Simulation summary

We ran r2SCAN meta-GGA on Cd₃Zn₂Se₃STe (Cm, no. 8) (uniaxial strain ∥ [010]: -1%) (remark: without LO-TO splitting) and found that its highest zone-center phonon is 299 cm⁻¹.

When Lu₂CCl₂ (R3̄m, no. 166) (at 3 GPa) is calculated with HSE06+D3(BJ) (remark: without LO-TO splitting), the highest zone-center phonon is 585 cm⁻¹.

We ran DFT (PBEsol) on CsLiCdSe₂ (I4̄m2, no. 119) (remark: without LO-TO splitting) and found that its highest zone-center phonon is 303 cm⁻¹.

We ran PET-OMat-S (machine-learned potential) on CrSbF₆ (R3̄, no. 148) ([11̄00]–[0001] shear strain: +3%) (remark: without LO-TO splitting) and found that its highest zone-center phonon is 541 cm⁻¹.

In experiments on NiNb2O6 (columbite, orthorhombic, Pbcn), the highest zone-centre phonon is 882 cm⁻¹ (powder, 300 K, micro-Raman). We ran PET-OMat-S (machine-learned potential) on nickel niobate (C2/m, no. 12) (remark: without LO-TO splitting) and found that its highest zone-center phonon is 835 cm⁻¹.

When Au₂HgSiSSe₃ (Cm, no. 8) is calculated with DFT (PBEsol) (remark: without LO-TO splitting), the highest zone-center phonon is 488 cm⁻¹.

When LiLuNiSn (F4̄3m, no. 216) (under biaxial strain of +2% in the (001) plane, other dimensions fixed) is calculated with DFT-LDA (remark: without LO-TO splitting), the highest zone-center phonon is 375 cm⁻¹.

When Ga₂B₄N₃P₃ (C222, no. 21) is calculated with DFT (PBEsol) (remark: without LO-TO splitting), the highest zone-center phonon is 867 cm⁻¹.